First-principles data

Crystal & Symmetry & System & Method & Remark & Result & measured \\
\hline
MgCN2 & - & film, in (11-20) orientation,, about 8 Å thick, with Zn for the outermost Mg & HSE06 & - & calculated min. direct gap 4.530 eV & - \\
tetragonal ordered Ba0.25Sr0.75S & P4/mmm, no. 123 & - & PBEsol+D3(BJ) & - & calculated min. direct gap 2.297 eV & - \\
monoclinic Na3Tl2Br5 (sodium thallium bromide) & C2/m, no. 12 & (100) face, 12.6 Å film & HSE06 & - & calculated min. direct gap 4.340 eV & - \\
ScGeBiTe4 & R3m & sheet, 1 layer & rev-vdW-DF2 & - & calculated min. direct gap 0.919 eV & - \\
laurionite-type HPbOI(010) surface & - & 4.2 Å film & r²SCAN+rVV10 & - & calculated min. direct gap 3.013 eV & - \\
monoclinic ordered In0.5Ga0.5S(010) surface & P2_1/m, no. 11 & 7.3 Å film & HSE06 & - & calculated min. direct gap 2.564 eV & - \\
monoclinic BeZnS2 (beryllium zinc sulfide) & Cm, no. 8 & (11-20) face, 5.4 Å film & HSE06 & - & calculated min. direct gap 3.474 eV & - \\
rhombohedral BiSbSe2Te & R3m, no. 160 & two-dimensional structure, 2 layers & LDA & - & calculated min. direct gap 0.574 eV & bulk BiSbSe2Te (alloy, R-3m): band gap = 0.26 eV (5 K, onset of infrared transmittance) \\
tetragonal ordered Cs0.5Rb0.5HCl2 & I422, no. 97 & - & SG4 & - & calculated min. direct gap 5.463 eV & - \\
orthorhombic ordered Ge0.5Si0.5O2(010) surface & Cmmm, no. 65 & 12.3 Å film & HSEsol & - & calculated min. direct gap 4.436 eV & - \\
monoclinic ordered Ga0.2Al0.8P0.8As0.2 & Cm, no. 8 & - & HSEsol & - & calculated min. direct gap 2.496 eV & - \\
CsH2I & Pmmn & (100) surface, 10.8 Å film & LDA & - & calculated min. direct gap 3.785 eV & - \\
K2NaNbSe4 & I-42m & (100) surface, 4.0 Å film & HSE06 & - & calculated min. direct gap 2.758 eV & - \\
CsLaTe2 & R3m & - & HSE06 & - & calculated min. direct gap 2.837 eV; harmonic mean of the directional hole effective masses 0.565 m_0 & - \\
tetragonal HgP2 (mercury phosphide) & P4_32_12, no. 96 & - & HSE06 & - & calculated min. direct gap 1.930 eV & - \\
KYbS2 & - & (11-20) film, about 8 Å thick & BEEF-vdW & 4f levels left out & calculated min. direct gap 2.266 eV & - \\
orthorhombic GaAlS3 (gallium aluminum sulfide) & Pnma, no. 62 & (010) face, 7.1 Å film & HSE06 & - & calculated min. direct gap 3.824 eV & - \\
tetragonal Al2AsBi(110) surface & I-42d, no. 122 & 10.6 Å film & HSE12+SOC & - & calculated min. direct gap 1.429 eV & - \\
rhombohedral AlPSe3 & R3, no. 146 & two-dimensional structure, 2 layers & HSE06+D3(BJ) & - & calculated min. direct gap 1.343 eV; harmonic mean of the directional hole effective masses 0.353 m_0 & - \\
tetragonal YBiSe (yttrium bismuth selenide) & P4/nmm, no. 129 & (100) face, 8.4 Å film & HSE06 & - & calculated min. direct gap 1.229 eV & - \\
YWN3 & Ama2 & (010) surface, 14.5 Å film & GGA-PBEsol & - & calculated min. direct gap 1.730 eV & - \\
KAuSe & Cmcm & (010) surface, 8.1 Å film & HSE06 & - & calculated min. direct gap 2.916 eV & - \\
trigonal LiRhSe2 (lithium rhodium selenide) & P-3m1, no. 164 & - & N12 & - & calculated min. direct gap 0.588 eV & - \\
tetragonal ordered ZnSe0.5Te0.5(110) surface & I-42d, no. 122 & 10.4 Å film & r²SCAN & - & calculated min. direct gap 2.228 eV & bulk ZnSe0.5Te0.5 (alloy, F-43m): band gap = 2.3 eV \\
monoclinic MgAl2GeO6(010) surface & C2/c, no. 15 & 10.2 Å film & HSE06 & - & calculated min. direct gap 3.795 eV & - \\
Hg2SeTe & I-42d & (110) surface, 6.7 Å film & r²SCAN & - & calculated min. direct gap 0.933 eV & - \\
rhombohedral K4ZnSb2 (potassium zinc antimonide) & R-3m, no. 166 & - & HSE06 & - & calculated min. direct gap 1.512 eV & - \\
monoclinic Cu2HfS3 (copper hafnium sulfide) & P2_1/m, no. 11 & - & HISS & - & calculated min. direct gap 1.845 eV & - \\
tetragonal intermetallic Ti2Pd2GaBi(110) surface & I-42d, no. 122 & 4.3 Å film & r²SCAN+D3(BJ) & doubtful: the gap is so narrow that the bands may be crossed or inverted & calculated min. direct gap 0.184 eV & - \\
CaBiBS4 & C2/m & sheet, 2 layers & HSE06+D3 & - & calculated min. direct gap 3.035 eV & - \\
monoclinic AgInSTe & Cc, no. 9 & - & r²SCAN & - & calculated min. direct gap 0.630 eV & - \\
monoclinic SrSeO3(100) surface & P2_1/m, no. 11 & 16.9 Å film & r²SCAN+D3(BJ) & - & calculated min. direct gap 4.274 eV & - \\